First-principles data

According to LDA, orthorhombic ordered NiGe$_{0.5}$Si$_{0.5}$ (Pmc2$_1$) (+1.5% isotropic strain within the (001) plane) has a computed band-gap energy of 0.00 eV.
According to GGA-PBE, Cr3Si-type V$_3$Pt (-1.5% isotropic strain within the (110) plane) has a computed band-gap energy of 0.00 eV. Experiment gives unstrained V3Pt (Pm-3n) a band gap of 0 eV (a metal, no gap).
According to GLLB-SC, tetragonal Ba1 O6 Sr1 Ti2 (P4/mmm) (+4.5% [110]/[001] shear strain) has a computed band-gap energy of 3.76 eV. In the lab, Ba0.5Sr0.5TiO3 (alloy, Pm-3m) shows an optical gap of 3.96 eV (film).
At the PBE0@PBE level, MgZnAl4O8 (F-43m) shows a computed band-gap energy of 7.13 eV.
At the PBE0@PBE level, SnSiO4 (P2) (-1.5% uniaxial strain along [010]) shows a computed band-gap energy of 4.71 eV.
According to GGA-PBEsol, Zn2As2O7 (C2/m) (+2% biaxial strain in the (010) plane) has a computed band-gap energy of 1.77 eV.
At the PBE0@PBE level, tetragonal Ag1 Br1 Cl1 Li1 (P4/mmm) shows a computed band-gap energy of 3.29 eV.
According to PBE0, orthorhombic In1 S6 Ti2 Tl1 (Pmm2) (keeping the TlGaTi$_2$S$_6$ lattice) (remark: doubtful: the step to a band edge, which was taken from another method's bands, may not hold here) has a computed band-gap energy of 1.48 eV.
At the GGA-PBE level, NiAs-type CrSb (P6$_3$/mmc) (pressurized to 2.5 GPa) shows a computed band-gap energy of 0.00 eV. When CrSb (P63/mmc) at ambient pressure is measured, the band gap is 0 eV (metallic, no gap).
At the r²SCAN level, InAlN2 (P3m1) (-0.75% uniaxial strain along [0001]) shows a computed band-gap energy of 1.44 eV. When Al0.5In0.5N (alloy, wurtzite, P63mc) is measured, the optical gap is 2.56 eV (film, sputtered on sapphire, degenerate n-type 10^20-10^21 cm-3, Burstein-Moss shifted).
At the HSE06@PBE level, orthorhombic Ge1 Hf2 O6 (C222) shows a computed band-gap energy of 6.10 eV.
At the GLLB-SC level, hexagonal B1 P1 (P$\bar{6}$m2) shows a computed band-gap energy of 1.20 eV. Experiment gives B1 P1 (F-43m) a band gap of 2.1 eV.
At the HSE06@PBE level, post-perovskite NaMgF$_3$ (relaxed from Cmcm) shows a computed band-gap energy of 9.18 eV.
At the r2SCAN+rVV10 level, MoTiSe3Te (P21/m) (+1% uniaxial strain along [100], other dimensions held) shows a computed band-gap energy of 0.00 eV.
According to GGA-PBEsol, In3GaTe4 (I422) (+3% biaxial strain in the (001) plane) has a computed band-gap energy of 0.19 eV.
According to GGA-PBE, orthorhombic C1 O6 Sn2 (C222) has a computed band-gap energy of 1.56 eV.